DFT results

cubic KNbO3 by r²SCAN => volume 12.8 Å³/atom; vs experiment: KNbO3 (P4mm): volume 12.98 Å³/atom (diffraction)
KVO2 (space group I-42d) by PBE => formation energy -1.95 eV/atom
Ca1 Ga2 N2 (space group P6_3/mmc) by HSE06, on the structure from r²SCAN, of the electrons alone => refractive index in HSE06 2.578, birefringence in HSE06 0.083
Ga3 Mg2 Mn1 (space group Cmcm) by r²SCAN => density 5.11 g/cm³, energy above competing phases -15 meV/atom, cohesive energy 2.73 eV/atom, states at Fermi level 0.32 per eV per atom